Computed values

With r2SCAN+D3(BJ), we obtain for a two-dimensional (2D) nanosheet of BiSbSeTe$_2$ in P2$_1$/m (2 monolayers) an ionization energy of 5.13 eV.
Calculations on a neutral missing tellurium atom in a sheet of ordered In$_{0.5}$Ga$_{0.5}$Se$_{0.5}$Te$_{0.5}$ (36 atoms/cell) with DFT-PBE (remark: doubtful) yield an ionization energy of 5.11 eV.
Calculations on the (11-20) surface of ZnHgSeTe in R3m (4.3 Å film) with DFT (r2SCAN) yield an ionization energy of 5.67 eV.
Experimentally, AlAs (F-43m) has an ionisation energy of 6 eV. Calculations on the (110) facet of zinc-blende aluminium arsenide in F-43m (t$_{film}$ = 22.3 Å) with LAK yield an ionization energy of 5.67 eV.
With PBE+D3, we obtain for a two-dimensional (2D) nanosheet of tetragonal barium tin tetrafluoride (1L) an ionization energy of 5.59 eV.
With r2SCAN+D3(BJ), we obtain for the (11-20) facet of ordered NaLiTe$_{0.5}$Se$_{0.5}$ in R3m (t$_{film}$ = 9.4 Å) an ionization energy of 4.64 eV.
Calculations on the (110) facet of thortveitite-type indium digermanate in C2/m (t$_{film}$ = 5.3 Å) with optB86b-vdW yield an ionization energy of 7.59 eV.
Calculations on the (100) facet of Ruddlesden-Popper rubidium tetrachlorocadmate (t$_{film}$ = 10.4 Å) with DFT-PBEsol yield an ionization energy of 6.24 eV.
Calculations on the (11-20) facet of Li$_5$NCl$_2$ in R-3m (t$_{film}$ = 7.2 Å) with DFT-PBEsol yield an ionization energy of 3.53 eV.
Calculations on the (100) surface of SnSi3 in C2/m (9.9 Å film, hydrogen-capped) with DFT (r2SCAN) yield an ionization energy of 4.82 eV.
With DFT (LDA), we obtain for the (001) surface of CoSbS in P213 (8.6 Å film) an ionization energy of 4.83 eV.
Calculations on a two-dimensional (2D) nanosheet of WSSe in Pm (3 monolayers) with PBE+D3(BJ) (remark: doubtful) yield an ionization energy of 4.22 eV.
With DFT (LDA), we obtain for the (100) surface of GeSiO4 in Pmn21 (6.9 Å film) an ionization energy of 7.14 eV.
With DFT-PBE, we obtain for a two-dimensional (2D) nanosheet of ordered In$_{0.5}$Al$_{0.25}$Ga$_{0.25}$Se (remark: doubtful) an ionization energy of 5.87 eV.
With DFT-PBEsol, we obtain for the (010) surface of Mg3CdO4 in C2/m (6.2 Å film) an ionization energy of 4.48 eV.
Calculations on the (0001) surface of beta-Ge3N4 in P63/m (4.7 Å film) with DFT (r2SCAN) yield an ionization energy of 6.33 eV.
With revPBE, we obtain for the (11-20) facet of ordered AlP$_{0.5}$As$_{0.5}$ in R3m (t$_{film}$ = 13.8 Å) an ionization energy of 5.40 eV.
When ZnO (P63mc) is measured, the ionisation energy is 7.47 eV. With DFT-PBE, we obtain for the (100) surface of ZnO in P42/mnm (8.3 Å film) an ionization energy of 5.43 eV.
Calculations on a two-dimensional (2D) nanosheet of ordered SnPtS$_2$Te$_{0.5}$Se$_{1.5}$ with HSEsol (remark: doubtful) yield an ionization energy of 5.74 eV.
Calculations on the (110) facet of ordered Ge$_{0.25}$Si$_{0.75}$ in Pmma (d$_{slab}$ = 4.1 Å, hydrogen termination) with SCAN yield an ionization energy of 5.93 eV.
With DFT-PBE, we obtain for the (110) facet of tetraindium triselenide in Pnnm (t$_{film}$ = 9.3 Å) an ionization energy of 4.47 eV.
With DFT (LDA), we obtain for a two-dimensional (2D) nanosheet of Sb$_2$STe$_2$ in R3m (2 monolayers) (remark: doubtful) an ionization energy of 4.53 eV.
Calculations on the (110) surface of PbSn4Se5 in I4/mmm (9.0 Å film) with HSE03 yield an ionization energy of 4.24 eV.
Calculations on the (11-20) facet of LaAgO$_2$ in P6$_3$/mmc (t$_{film}$ = 5.8 Å) with DFT (r2SCAN) yield an ionization energy of 4.04 eV.
Measurements on CdTe (phase not stated) find an ionisation energy of 5.78 eV (photothreshold). With HSE06@PBE, we obtain for the (10-10) facet of wurtzite cadmium(II) telluride in P6$_3$mc (t$_{film}$ = 7.9 Å) an ionization energy of 5.62 eV.
With DFT-PBEsol, we obtain for the (11-20) surface of Zn5Se2Te3 in R3m (8.4 Å film) an ionization energy of 5.34 eV.
Experimentally, TiO2 (P42/mnm) has an ionisation energy of 8.2 eV ((110) face). Calculations on the (100) facet of rutile (titania) (t$_{film}$ = 11.5 Å) with DFT-PBE yield an ionization energy of 7.61 eV.
With HSE06@PBE, we obtain for the (11-20) facet of α-lithium metaaluminate (t$_{film}$ = 4.2 Å) an ionization energy of 6.54 eV.
Calculations on a two-dimensional (2D) nanosheet of diarsenic trioxide in Fdd2 (3 monolayers) with r2SCAN+rVV10 yield an ionization energy of 6.21 eV.
With PBE+D3(BJ), we obtain for a sheet of Mg2ZnCl6 in C2/m (1 layer) an ionization energy of 8.04 eV.
With DFT (r2SCAN), we obtain for a two-dimensional (2D) nanosheet of ordered Al$_{0.5}$Ga$_{0.5}$Cl$_3$ in C2 (1L) an ionization energy of 8.31 eV.
With DFT (r2SCAN), we obtain for a sheet of InTe in P63/mmc (2 layers) an ionization energy of 5.31 eV.